DFT results

rev-vdW-DF2 run on alpha-Sr finished: net magnetic moment μ = 0.0 μB/atom
BEEF-vdW run on η-carbide-type Ni2Ti4O (remark: in its own antiferromagnetic order) finished: net magnetic moment μ = 0.0 μB/atom
r2SCAN+D4 run on rhombohedral CrBr3 finished: net magnetic moment μ = 0.8 μB/atom [experimental value: saturation moment per atom = 0.7125 μB (single crystal, 2 K, magnetometry)]
HSE06+D3 run on pyrite-type MnSe2 (remark: D3 may have made this false; in its own antiferromagnetic order) finished: net magnetic moment μ = 0.0 μB/atom [experimental value: MnSe2 (P-3m1): saturation moment per atom = 1.3 μB (monolayer, film, approximate, MBE-grown on GaSe-seeded GaAs)]
vdW-DF2 run on Cr2(SO4)3 (R-3) (remark: in its own antiferromagnetic order) finished: net magnetic moment μ = 0.0 μB/atom
vdW-DF2 run on bcc Nb finished: net magnetic moment μ = 0.0 μB/atom
optB88-vdW run on Magnéli phase V4O7 finished: net magnetic moment μ = 0.5 μB/atom
optB88-vdW run on PdMn (Pm-3m) (remark: in its own antiferromagnetic order) finished: net magnetic moment μ = 0.0 μB/atom